First-principles data

We ran r2SCAN+rVV10 on GeOsS (P212121) and found that its mean atomic volume is 16.0 Å³/atom.
We ran r2SCAN on trigonal ZnGa2ON2 (P3m1) and found that its mean atomic volume is 11.5 Å³/atom.
We ran HSE06 on rhombohedral BiSc3Se6 (R-3) and found that its mean atomic volume is 27.0 Å³/atom.
We ran r2SCAN+U on CsTaW6SbO24(NO2) (P1) and found that its mean atomic volume is 15.3 Å³/atom.
We ran HSE06 on LiZnGaGeP2S2 (P-4) and found that its mean atomic volume is 20.1 Å³/atom.
We ran r2SCAN on hexagonal KCaAg10 (P6/mmm) and found that its mean atomic volume is 21.2 Å³/atom.
We ran r2SCAN+rVV10 on tetragonal LiGa2SbTe2 (I-4m2) and found that its mean atomic volume is 29.0 Å³/atom.
Experimentally, LaRu2Al2B (P4/mmm) has a volume of 16.73 Å³/atom (295 K, diffraction). We ran r2SCAN on tetragonal LaRu2Al2B (P4/mmm) and found that its mean atomic volume is 16.8 Å³/atom.